First-principles data

formula & space group & case & functional & remark & result & experiment \\
\hline
CuNb3O8 & P21/c & - & optB88-vdW & - & volume 11.7 Å³ per atom & volume 11.67 Å³/atom (diffraction) \\
YVO4 & I41/amd & - & revPBE & - & static dielectric constant 13.4 & static permittivity 9.9 (polycrystal, microwave dielectric measurement) \\
bismuth selenoiodide (BiSeI) & #62 & - & GGA-PBEsol & - & formation energy -0.42 eV per atom & formation enthalpy -27.2 kcal/mol, or -0.393 eV/atom (vapour pressure measurement) \\
ZrW2O8 & P213 & on the r2SCAN structure & PBE0 & - & computed band gap 5.96 eV & band gap 4.0 eV (powder) \\
BiSbTeSe2 & R3m & - & r2SCAN+D3 & of the electrons alone, at long wavelengths & refractive index 4.58; birefringence 1.14 & - \\
3C-gallium phosphide & - & - & r2SCAN+D3 & - & lattice constant a 5.428 Å & a = 5.451 Å (zincblende, 300 K) \\
LiGaS2 & Pna21 & - & r2SCAN0 & - & formation energy -1.27 eV per atom & - \\
NbNi3 & Pmmn & - & HSE06+D3 & - & lattice constant a 4.158 Å; lattice constant b 4.959 Å; lattice constant c 4.439 Å & a = 4.26, b = 5.116, c = 4.565 Å (diffraction, on the paper's own axes) \\